Simulation summary

AM05 gives tetragonal zircon bismuth orthovanadate (+2.4% biaxial strain in the (001) plane) a calculated electronic band gap of 2.79 eV.
PET-OMat-S (machine-learned potential) gives SrFeSn2Ge (I4mm, tetragonal) a G_VRH of 27.20 GPa, a VRH-averaged elastic modulus E of 70.52 GPa, an elastic constant C11 of 104.5 GPa, an elastic constant C12 of 26.91 GPa, an elastic constant C13 of 39.81 GPa and an elastic constant C33 of 97.07 GPa.
SevenNet-l3i5 (machine-learned potential) gives Mg2Ir3Ga (R-3m, rhombohedral) a bulk modulus B_0 of 178 GPa.
DFT-r2SCAN predicts that Ti3MoSi4C8 (R3m) (at 1.5 GPa) has a DOS within ~0.4 eV of E_F of 0.218 states/eV per atom.
DFT-HSE06 gives Ba2VO3H (Immm, orthorhombic) (at 12 GPa) a calculated electronic band gap of 2.84 eV.
PET-OMat-S (machine-learned potential) gives CdSiAs2 (cadmium silicon arsenide) (Amm2, orthorhombic) a G_VRH of 14.95 GPa, a VRH-averaged elastic modulus E of 40.77 GPa, a highest phonon frequency at q = 0 for the cell used in the calculation of 382.0 cm-1, a configurational energy (I-42d ordering taken as zero) of 118.4 meV per atom, a ν_VRH of 0.363 and an isotropic aggregate V_P of 3.853 km s⁻¹.
MACE-MPA-0 (machine-learned potential) predicts that Nb2Co2GeGa (Pmc21, orthorhombic) has a minimum optical phonon frequency ω_min at the Γ point (imaginary modes negative) of 67.37 cm-1.
DFT-HSE06 predicts that β-tellurium trioxide (-2.4% uniaxial strain along [0001]) has a unit-cell parameter a of 5.012 Å, a cell parameter along the c axis of 12.70 Å, a density ρ of 6.334 g/cm^3, an average nearest-neighbor distance ⟨d_NN⟩ of 1.900 Å, a shortest bond length from Te to its first coordination sphere of 1.900 Å and a largest Te–ligand distance in the first coordination shell of 1.900 Å. Experiment gives unstrained TeO3 (R-3c) a = 4.908, c = 13.061 Å (diffraction) and a density of 5.08 g/cm³ (288 to 298 K).